Calculated properties

AsIn4P3 (#156) by rSCAN -> mean atomic volume 26.2 Å³ per atom
CsPbCO3F (P-6m2), +1% biaxial strain in the (0001) plane by DFT (PBEsol) -> mean atomic volume 18.0 Å³ per atom [observed: unstrained CsPbCO3F (P-6m2): volume 18.35 Å³/atom (293 K, diffraction)]
CdIn2Te4 (#87) by PBEsol+D3(BJ) -> mean atomic volume 30.9 Å³ per atom [observed: CdIn2Te4 (I-4): volume 34.10 Å³/atom (diffraction)]
Ni2PdSn (P63/mmc) by HSEsol -> mean atomic volume 13.9 Å³ per atom
Ag2AuIn (#123) by LAK -> mean atomic volume 20.4 Å³ per atom
Cl2Cs2I2Mg (#139), -1.5% uniaxial strain along [100] by r²SCAN+D3(BJ)-ATM -> mean atomic volume 36.4 Å³ per atom
AgPd2Zn (#225), at 8 GPa by DFT (PBEsol) -> mean atomic volume 14.1 Å³ per atom
CdILiSe (#160) by DFT (r2SCAN) -> mean atomic volume 30.4 Å³ per atom
Sn8PbSi (I-4) by r²SCAN+SOC -> mean atomic volume 34.0 Å³ per atom
InN4Sc2Y (#139) by DFT (PBEsol) -> mean atomic volume 12.4 Å³ per atom
BrHfI5K2 (#107) by r²SCAN+SOC -> mean atomic volume 41.8 Å³ per atom
wurtzite BeO (P63mc), -2.25% uniaxial strain along [0001] by DFT (r2SCAN) -> mean atomic volume 6.8 Å³ per atom [observed: unstrained BeO (P63mc): volume 6.90 Å³/atom (diffraction)]
SnAuAgIn (I-4m2) by DFT (PBEsol) -> mean atomic volume 20.3 Å³ per atom
BaNi2O8Sr5 (#5) by rigid-ion Morse (force field) -> mean atomic volume 16.5 Å³ per atom
MoNb2Ru (#123) by vdW-DF2 -> mean atomic volume 17.4 Å³ per atom
CdCu2O2Se2Sr2 (#139) by DFT (r2SCAN) -> mean atomic volume 18.2 Å³ per atom